MgZn5Te6 (P3m1) by r2SCAN meta-GGA → energy of formation -0.6 eV per atom
tetragonal In2CdF4 (I4/mmm, tetragonal), +3.6% biaxial strain parallel to (001) by r2SCAN+rVV10 (remark: without LO-TO splitting) → top optical phonon 361 cm⁻¹
K2AcLaO4 (P2/m) by r2SCAN meta-GGA → mean distance from the O site to its 6 nearest neighbours 2.700 Å
rhombohedral Sc3InS6 (R3, rhombohedral) by DFT (PBEsol) → computed smallest direct gap 1.757 eV
orthorhombic Zn2Cd2SSe2Te (Amm2, orthorhombic) by PET-OMat-S (machine-learned potential) → energy of formation -0.6 eV per atom
monoclinic PbCd3Se2S2 (C2, monoclinic) by DFT (PBEsol) → computed smallest direct gap 1.849 eV
hexagonal BaPtZn (P6_3/mmc, hexagonal), -1% strain applied along the [11-20] axis by HSE06 hybrid DFT → computed band gap 0.0 eV
monoclinic ordered Ta0.5Nb0.5V5 (C2/m, monoclinic) by DFT (PBEsol) → longitudinal speed of sound in a polycrystal 5.597 km/s, transverse speed of sound in a polycrystal 2.254 km/s, elastic Debye temperature 317.1 K
monoclinic Ca2SnGeS4 (P2/m, monoclinic) by DFT-LDA → volume 22 Å³ per atom
orthorhombic SiSe2 (Fdd2, orthorhombic) by r2SCAN meta-GGA → density 3.387 g/cm³, mean distance to the nearest neighbour 2.286 Å, lattice constant a 11.29 Å, lattice constant b 23.26 Å, lattice constant c 8.335 Å, mean distance from the Si site to its 4 nearest neighbours 2.290 Å [experiment: SiSe2 (Ibam): density = 3.65 g/cm³]
cubic ScRuRhGa (F-43m, cubic) by r2SCAN meta-GGA → density of states within about 0.2 eV of the Fermi level 0.609 states/eV per atom, mean Fermi velocity 4.615 10⁵ m/s
tetragonal Pb2TiSiO6 (P4/mmm, tetragonal) by WC → hole mass (harmonic mean over directions) 0.393 m_e
tetragonal WZnAl2 (I-4m2, tetragonal) by SevenNet-0 (machine-learned potential) (remark: without LO-TO splitting) → top optical phonon 289 cm⁻¹
cubic GaPO4 (F-43m, cubic) by HSE06 hybrid DFT → computed smallest direct gap 6.453 eV [experiment: GaPO4 (P3121): band gap = 7.1 eV]
tetragonal Ru3CdSiGe (I4/mmm, tetragonal) by PET-OMat-S (machine-learned potential) → volume 15 Å³ per atom
tetragonal Y2CuZnSb2O2 (P-4m2, tetragonal) by MACE-MPA-0 (machine-learned potential) (remark: without LO-TO splitting) → top optical phonon 456 cm⁻¹